| compound | space group | case | method | remark | result | experiment |
|---|---|---|---|---|---|---|
| monoclinic KNiGeO$_{4}$ | Cc, No. 9 | - | PBE+U | - | lattice parameter a 5.337 Å; cell length b 9.237 Å; unit-cell edge length c 9.317 Å; β (conventional cell) 90.00 ° | - |
| zinc-blende indium arsenide | - | -2% (001) biaxial strain | PBE | - | mean atomic volume 29 Å3/atom | unstrained InAs (F-43m): volume 27.79 Å³/atom (diffraction) |
| TaNbS2F4 | P4/mmm | -3% uniaxial strain along [100], other dimensions held | PBEsol | - | electronic density of states near the Fermi level (within about 0.2 eV) 0.406 states/eV per atom; strain energy E$_{s}$ 16.91 meV per atom; uniaxial stress (tension positive) -9.598 GPa | - |
| tetragonal RhCuAl$_{4}$ | P4/mmm, No. 123 | under an applied pressure of 3 GPa | MACE-MPA-0 (machine-learned potential) | - | mean atomic volume 16 Å3/atom | - |
| tetragonal Ga$_{2}$AlPAs$_{2}$ | I$\bar{4}$m2, No. 119 | -3.6% (100) biaxial strain | PET-OMAD-S (machine-learned potential) | - | mean atomic volume 21 Å3/atom | - |
| body-centered cubic silver | - | - | MACE-MPA-0 (machine-learned potential) | - | single-crystal elastic constant C11 76.22 GPa; single-crystal elastic constant C12 81.27 GPa; single-crystal elastic constant C44 56.65 GPa | - |
| W2MoReS8 | P-6m2 | - | PBE+D3(BJ) | - | electronic density of states near the Fermi level (within about 0.4 eV) 0.256 states/eV per atom; spin polarization P close to the Fermi level 12.96 %; maximum spin magnetic moment on a single atom 0.234 Bohr magnetons | - |
| orthorhombic CaFe$_{2}$Ta$_{2}$O$_{9}$ | Cmc2$_{1}$, No. 36 | - | PBE+U | - | lattice parameter a 24.34 Å; cell length b 5.492 Å; unit-cell edge length c 5.467 Å | - |
| HfWS2Se2 | P3m1 | - | optB88-vdW | - | electronic density of states near the Fermi level (within about 0.4 eV) 0.183 states/eV per atom | - |
| chalcopyrite copper gallium diselenide | I$\bar{4}$2d, No. 122 | +1.2% (001) biaxial strain | MACE-MPA-0 (machine-learned potential) | - | strain energy E$_{s}$ 1.374 meV per atom; mean in-plane stress σ$_{∥}$ (positive = tensile) 0.799 GPa | - |
| orthorhombic ordered Sn$_{0.25}$Ge$_{0.75}$O$_{2}$ | Cmmm, No. 65 | - | GLLB-SC | - | hole conductivity effective mass (directional harmonic mean) 2.182 m_0 | - |
| monoclinic Mg$_{5}$Cd$_{2}$O$_{7}$ | C2/m, No. 12 | -1% (001) biaxial strain | PET-OMat-S (machine-learned potential) | - | mean atomic volume 11 Å3/atom | - |
| hexagonal Pd$_{2}$Ru$_{2}$GeSi | P$\bar{6}$m2, No. 187 | - | MACE-MPA-0 (machine-learned potential) | - | E$_{f}$ -0.2 eV atom⁻¹ | - |
| L12 FePt$_{3}$ | - | - | EAM (force field) | not the ground state | mean atomic volume 14 Å3/atom | volume 14.42 Å³/atom (diffraction) |
| trigonal ordered In$_{0.75}$Sc$_{0.25}$N | P3m1, No. 156 | - | LAK | - | hole conductivity effective mass (directional harmonic mean) 0.424 m_0 | - |
| orthorhombic VSnS$_{4}$ | Cmmm, No. 65 | under an applied pressure of 2 GPa | PBEsol | - | electronic density of states near the Fermi level (within about 0.2 eV) 0.383 states/eV per atom; spin polarization P close to the Fermi level 63.57 %; maximum spin magnetic moment on a single atom 1.062 Bohr magnetons | - |
| monoclinic ReMoO$_{5}$ | Cc, No. 9 | under an applied pressure of 4 GPa | r2SCAN | doubtful: the average over energy may be far from the value at the Fermi level itself, and can even change the other way | electronic density of states near the Fermi level (within about 0.4 eV) 0.352 states/eV per atom | - |
| WMo3S8 | Imm2 | - | PBE+D3(BJ) | - | lattice parameter a 3.150 Å; cell length b 24.16 Å; unit-cell edge length c 5.456 Å; volumetric mass density 5.824 g/cm3; mean nearest-neighbour distance 2.400 Å; shortest S nearest-neighbour distance 2.399 Å | - |
| rhombohedral Zr$_{4}$MoC$_{5}$ | R$\bar{3}$m, No. 166 | +2.4% [0001] uniaxial strain, lateral dimensions fixed | r2SCAN | - | electronic density of states near the Fermi level (within about 0.2 eV) 0.212 states/eV per atom; strain energy E$_{s}$ 10.16 meV per atom; uniaxial stress (tension positive) 11.01 GPa | - |
| cubic K$_{3}$MoBr$_{6}$ | Fm$\bar{3}$m, No. 225 | - | PW91 | doubtful | average electron effective mass 1.75 m_0 | - |
| La2TiGaO6 | P4/mmm | at 20 GPa | PBEsol | doubtful | electronic DOS g(E$_{F}$) 0.361 states/eV per atom; spin polarization P close to the Fermi level 41.01 % | - |
| CdZnGa4O8 | F-43m | -1.2% biaxial strain in the (110) plane | LDA | - | computed electronic band gap 1.9 eV | - |
| trigonal WVSeTe$_{3}$ | P3m1, No. 156 | - | vdW-DF-cx | - | net magnetic moment μ 0.1 μB/atom | - |
| brunogeierite (GeFe$_{2}$O$_{4}$) | - | - | PBE | - | electronic density of states near the Fermi level (within about 0.4 eV) 0.462 states/eV per atom; spin polarization P close to the Fermi level -99.16 %; maximum spin magnetic moment on a single atom 3.566 Bohr magnetons | ordered moment 4.05 μB (for Fe, 1.8 K, neutron powder diffraction) |
| orthorhombic Na$_{3}$PS$_{2}$Se$_{2}$ | Fmm2, No. 42 | - | PET-OMAD-S (machine-learned potential) | - | B$_{0}$ 22 GPa | - |
| Bi2FeAlO6 | R3 | +2% biaxial strain in the (0001) plane | PBEsol | not the ground state | mean atomic volume 12 Å3/atom | - |
| LiTaN2 | R-3m | - | LDA+U | - | average electron effective mass 0.66 m_0 | - |
| rutile SnO2 | P42/mnm | +1.6% uniaxial strain along [001] | PBE+D3(BJ) | - | computed minimum direct band gap 0.723 eV | SnO2 (P42/mnm): band gap 3.5 eV (n-type electrode) |
| wurtzite magnesium oxide | - | using the ZnO cell parameters | PBE+D3(BJ) | - | computed minimum direct band gap 3.629 eV | unstrained MgO (magnesia, Fm-3m): band gap 7.8 eV |
| 2H-silver aluminate | - | - | PBEsol | without LO-TO splitting | maximum zone-center phonon frequency (no LO-TO splitting) 782 1/cm | AgAlO2 (3-layer polytype, R-3m): highest zone-centre phonon 711 cm⁻¹ (powder, Raman) |
| HoNi₂Sb₂ | No. 129 | - | PBE | - | lattice parameter a 4.388 Å; unit-cell edge length c 10.07 Å | - |
| tetragonal scandium niobate | P$\bar{4}$m2, No. 115 | - | PET-OMAD-S (machine-learned potential) | without LO-TO splitting | maximum zone-center phonon frequency (no LO-TO splitting) 637 1/cm | - |